Computed values

| compound | space group | system | method | remark | ω_max(Γ) [cm^-1] | experiment |
|---|---|---|---|---|---|---|
| Zn2SSe | #156 | +0.75% isotropic strain within the (0001) plane | DFT-LDA | without LO-TO splitting | 311 | - |
| Hf2CoCu | #123 | - | SevenNet-0 (machine-learned potential) | without LO-TO splitting | 146 | - |
| Pb2ZrSnO6 | P4/mmm | - | MACE-MPA-0 (machine-learned potential) | without LO-TO splitting | 744 | - |
| ZnCdTe2 | #115 | +3.6% isotropic strain within the (001) plane | PBEsol+D3(BJ)+U | without LO-TO splitting | 176 | - |
| CdHgSSe | #156 | - | MACE-MPA-0 (machine-learned potential) | without LO-TO splitting | 236 | - |
| WS2 | P63/mmc | +4.5% uniaxial strain along [1-100], other dimensions held | GFN1-xTB (tight binding) | without LO-TO splitting | 435 | WS2 (P63/mmc): highest zone-centre phonon 438 cm⁻¹ (at 300 K, by infrared reflectance, on a pressed pellet) |
| BaAu2Se2 | #139 | - | PET-OMat-S (machine-learned potential) | without LO-TO splitting | 146 | - |
| CdHgPCl | #25 | - | MACE-MPA-0 (machine-learned potential) | without LO-TO splitting | 365 | - |
| MgGeN2 | #166 | -1% isotropic strain within the (0001) plane | MACE-MPA-0+D3(BJ) (machine-learned potential) | without LO-TO splitting | 659 | - |
| rhombohedral CrI3 | - | - | r2SCAN+rVV10 | without LO-TO splitting | 253 | - |
| TiCo | #221 | -3% isotropic strain within the (001) plane | DFT (PBEsol) | not the ground state; without LO-TO splitting | 238 | - |
| In2GaP3 | #44 | - | PET-OMat-S (machine-learned potential) | without LO-TO splitting | 348 | - |